First-principles data

Formula; Space group; experimental value; Method; Remark; ΔH_f [eV per atom]
B20 RhGe; -; RhGe (Pnma): formation enthalpy = -113.8 kJ/mol (direct synthesis calorimetry); MACE-MPA-0 (machine-learned potential); -; -0.53
Pb3HgSe3Te; R3m; -; r2SCAN; -; -0.47
TiNbMoAl; P4mm; -; PBEsol; -; -0.28
Ca3Sn2PbTe6; C2/m; -; r2SCAN-L; -; -1.09
Cs2Sr2SbAs; P4mm; -; PET-OMAD-S (machine-learned potential); -; -0.81
Pt2CuIn; I4/mmm; -; LDA; doubtful: it includes the strain energy of another functional's geometry; -0.37
Be2CdZnO4; P3m1; -; r2SCAN; -; -1.94
TiNbAl4; Amm2; -; PBEsol; -; -0.40
SrAl2S4; Cccm; -; LDA; doubtful: it includes the strain energy of another functional's geometry; -1.63
Au4Se4Br3Cl; P1; -; PBEsol+SOC; doubtful: it includes the strain energy of another functional's geometry; -0.16
Sr4Ir4AlSnSi2; I4mm; -; r2SCAN; -; -0.69
MgScGe2; P4/mmm; -; PBEsol; -; -0.49
Mg7ZnGe4; P-43m; -; r2SCAN; -; -0.29
GeSnSTe; C2/m; -; SevenNet-l3i5 (machine-learned potential); -; -0.23
Al2Ga2PAsSb2; Amm2; -; SevenNet-0 (machine-learned potential); -; -0.29
MgTiRhTl; F-43m; -; r2SCAN; -; -0.22